Simulation summary

[SCAN] rock salt HfN, (001) in-plane biaxial strain of -3%: calculated band gap = 0.00 eV [expt.: unstrained HfN (Fm-3m): band gap 0 eV (a metal, no gap)]
[WC] ScCuSSe (Pmm2): calculated band gap = 1.12 eV
[vdW-DF2] YScN2 (P4/mmm), +2% uniaxial strain along [110]: ΔE vs. the undeformed cell = 4.266 meV/atom, uniaxial stress σ (positive in tension) = 4.796 GPa
[SevenNet-0 (machine-learned potential)] Te (Pm-3m), pressure: 4 GPa: volume per atom = 30.4 A^3/atom [expt.: Te (P3121) at ambient pressure: volume 33.94 Å³/atom (diffraction)]
[r²SCAN+rVV10] Ge2Ga2O5 (P-3m1): lattice parameter along the a axis = 3.064 Å, c = 12.76 Å, crystallographic density Dx = 5.838 g/cm3, mean NN distance = 2.110 Å
[PBE] Zr4Se3S3Te2, sheet (remark: doubtful): workfunction = 5.31 eV
[PBEsol] Ta2NbAl9 (Fmmm), -0.8% uniaxial strain along [001]: volume per atom = 15.7 A^3/atom
[HSEsol] In2BPSb2 (P3m1): calculated band gap = 0.00 eV
[r²SCAN+D3(BJ)] hcp Cu, hcp (A3) input geometry: calculated band gap = 0.00 eV [expt.: Cu (Fm-3m): band gap 0 eV (a metal, no gap)]
[PW91] 2H-NbLiS2 (P63/mmc): volume per atom = 16.2 A^3/atom [expt.: volume 15.49 Å³/atom (diffraction)]
[optB88-vdW] ZrHfN2 (P-6m2), at the lattice parameters of HfTiN2: calculated band gap = 0.00 eV
[PBE] Mg2SnSiN4 (I-4), -0.8% uniaxial strain along [001] (remark: without LO-TO splitting): highest optical phonon frequency at Γ = 751 1/cm
[SevenNet-0 (machine-learned potential)] ScB2N3 (Cm), (001) in-plane biaxial strain of +0.5%: ΔE vs. the undeformed cell = 0.440 meV/atom, mean in-plane normal stress in the tension-positive convention = 1.638 GPa
[PBE] TaW2Mo (Pmmm): D(E) averaged from about 0.2 eV below to about 0.2 eV above EF = 0.407 states/eV per atom, mean magnitude of the group velocity on the Fermi surface = 7.624 10⁵ m/s
[PBE] Co6LiP4 (P-6m2): net magnetic moment μ = 0.00 μB per atom
[PET-MAD-S 1.6+D3(BJ) (machine-learned potential)] Ba2TiSnO6 (P4mm), +3% uniaxial strain along [110], other dimensions held: ΔE vs. the undeformed cell = 10.43 meV/atom, uniaxial stress σ (positive in tension) = 7.850 GPa
[SCAN] MnKCsH6 (F-43m): largest local spin magnetic moment μ_spin = 3.040 Bohr magnetons
[PBE] SnNb3Se2S6, 2D sheet: workfunction = 5.42 eV
[PBEsol] Al3La3N2O6 (Cm), +1.5% axial strain in the [010] direction: lattice parameter along the a axis = 12.10 Å, cell parameter along the b axis = 5.933 Å, c = 7.135 Å, crystallographic density Dx = 4.917 g/cm3, mean NN distance = 1.918 Å, shortest La nearest-neighbour distance = 2.300 Å
[PBE] CuRb3O2 (R-3c), strained +2.25% in shear between [0001] and [11-20]: mean NN distance = 2.361 Å, shortest Cu nearest-neighbour distance = 1.820 Å, distance from Cu to its farthest first-shell neighbor = 1.820 Å
[PBE] Al2EuSi2 (P-3m1), +1% axial strain in the [0001] direction: mean transverse strain ε_trans = -0.192 %
[PBEsol] 2H-InCuO2 (P63/mmc), (11-20) in-plane biaxial strain of -1.6%: lattice parameter along the a axis = 3.286 Å, c = 11.35 Å, crystallographic density Dx = 6.475 g/cm3, mean NN distance = 1.893 Å, shortest In nearest-neighbour distance = 2.156 Å, distance from In to its farthest first-shell neighbor = 2.183 Å
[PBE] Ag3Cu2Au3 (P-4m2): volume per atom = 16.5 A^3/atom
[MACE-MPA-0 (machine-learned potential)] PtNbSi (F-43m): lowest ω_opt(Γ) (< 0 if imaginary) = 183.0 1/cm